Computed values

[PBE] In₄Mn₈Tb₃ [P6₃mc, No. 186]: E_f = -0.01 eV per atom
[PBE] S₇Sn₃TeTi [R3m, No. 160], +0.75% biaxial strain in the (0001) plane (remark: doubtful: the gap is so narrow that the bands may be crossed or inverted): calculated smallest direct gap = 0.336 eV
[GFN1-xTB (tight binding)] C₅Si₄Sn [Imm2, No. 44], +1% biaxial strain in the (001) plane, other dimensions held (remark: doubtful): hole eff. mass (directional harmonic avg.) = 0.821 m_0
[PBEsol] C₅HfNb₄ [R-3m, No. 166]: volumetric mass density = 9.019 g/cm³, mean nearest-neighbor separation = 2.231 angstrom, cell parameter a = 3.167 angstrom, length of lattice vector c = 38.80 angstrom, average Nb-site bond length (6 nearest neighbors) = 2.231 angstrom
[Stillinger-Weber (force field)] WTe2, sheet, -0.75% biaxial strain in its plane: E_strain = 1.359 meV/atom, avg. in-plane σ2D (tension > 0) = -0.799 N/m
[PBEsol] AgCl₂Li [P4/mmm, No. 123]: E_f = -1.13 eV per atom
[PBE] CoNa₅O₂S [P4/mmm, No. 123], -1.5% biaxial strain in the (001) plane (remark: without LO-TO splitting): highest Γ-point phonon frequency = 724 cm^-1
[LDA] AsBi₂In₂La [P-6m2, No. 187], at 1 GPa (remark: doubtful): electronic density of states near the Fermi level (within about 0.2 eV) = 0.151 states/eV per atom
[PBEsol] MgO₅Zn₄ [C2/m, No. 12], -1.5% biaxial strain in the (001) plane: average volume per atom = 9.5 Å3/atom
[PBEsol] MoSi2-type Al₂Fe: average volume per atom = 12.5 Å3/atom
[PBEsol] O₈SiSn₃ [P2/m, No. 10], at 10 GPa: average volume per atom = 10.6 Å3/atom
[r2SCAN] HfSiO4 [Cmmm], at 6 GPa: cell parameter a = 6.268 angstrom, lattice constant b = 6.446 angstrom, length of lattice vector c = 2.930 angstrom, volumetric mass density = 7.591 g/cm³, mean nearest-neighbor separation = 1.829 angstrom, average Hf-site bond length (6 nearest neighbors) = 2.037 angstrom [experiment: HfSiO4 (hafnon, zircon type, I41/amd) at ambient pressure: density 7 g/cm³]
[PBEsol] wurtzite FH₄N, +0.5% biaxial strain in the (0001) plane (remark: doubtful): hole eff. mass (directional harmonic avg.) = 5.501 m_0
[r2SCAN] HfMoO₈TiZr [P2, No. 3]: electronic density of states near the Fermi level (within about 0.4 eV) = 0.208 states/eV per atom, spin polarisation near the Fermi level = 94.07 %, largest on-site spin moment = 1.551 μ_B
[r2SCAN] Nb₂S₃Se₅Sn₂ [P3m1, No. 156] (remark: doubtful): electronic density of states near the Fermi level (within about 0.4 eV) = 0.477 states/eV per atom
[MACE-MPA-0 (machine-learned potential)] Cr₆IrN₂Ru [P4/mmm, No. 123]: E_f = -0.26 eV per atom
[Vashishta (force field)] zinc-blende InP [F-43m], +3% biaxial strain in the (001) plane (remark: without LO-TO splitting): highest Γ-point phonon frequency = 299 cm^-1 [experiment: unstrained InP (zinc blende, F-43m): highest zone-centre phonon 302 cm⁻¹ (confocal micro-Raman)]
[PBEsol] ReS₈W₃ [P-6m2, No. 187], at 1.5 GPa: electronic density of states near the Fermi level (within about 0.4 eV) = 0.263 states/eV per atom
[r2SCAN] AgRe [Cmmm, No. 65]: average volume per atom = 15.8 Å3/atom
[PBEsol] AuSn2Sb2 [C222], -1.5% uniaxial strain along [100]: average volume per atom = 25.4 Å3/atom
[SevenNet-l3i5 (machine-learned potential)] Br₃Cs₂I₃Nb₂ [Amm2, No. 38], +1% biaxial strain in the (001) plane, other dimensions held (remark: without LO-TO splitting): highest Γ-point phonon frequency = 267 cm^-1
[PBE] O₆Pb₂SnTi [Pmm2, No. 25], +1% biaxial strain in the (001) plane, other dimensions held: mean nearest-neighbor separation = 2.072 angstrom, minimum distance from Sn to its nearest neighbors = 2.036 angstrom, first-shell Sn bond distance (max.) = 2.241 angstrom
[LAK] BiNbO₆Sr₂ [P4/mmm, No. 123]: electronic density of states near the Fermi level (within about 0.2 eV) = 0.125 states/eV per atom
[SCAN] CsCl-type RuTa (remark: without LO-TO splitting): highest Γ-point phonon frequency = 130 cm^-1
[PBE] InAs [Immm]: average volume per atom = 23.8 Å3/atom [experiment: InAs (F-43m): volume 27.79 Å³/atom (diffraction)]
[WC] CdMg2Bi2 [P-3m1]: electronic density of states near the Fermi level (within about 0.2 eV) = 0.295 states/eV per atom
[PBEsol] Ba₂F₁₂GePb [C2/m, No. 12], -4.5% uniaxial strain along [010], other dimensions held: me* = 1.20 m_0
[SCAN] LaNbO₄ [P-4m2, No. 115]: hole eff. mass (directional harmonic avg.) = 4.335 m_0
[rVV10] Mn2CoNi [Pmmm], at 4 GPa: electronic density of states near the Fermi level (within about 0.4 eV) = 1.293 states/eV per atom, spin polarisation near the Fermi level = -0.07 %, largest on-site spin moment = 2.202 μ_B
[r2SCAN] InN₄ScY₂ [R3m, No. 160]: calculated smallest direct gap = 1.934 eV
[PBEsol] CeZn₅ [P6/mmm, No. 191]: magnetic moment per atom = 0.09 μB/atom
[PBE+U] CaCo₂O₃ [Pmmn, No. 59]: E_f = -1.86 eV per atom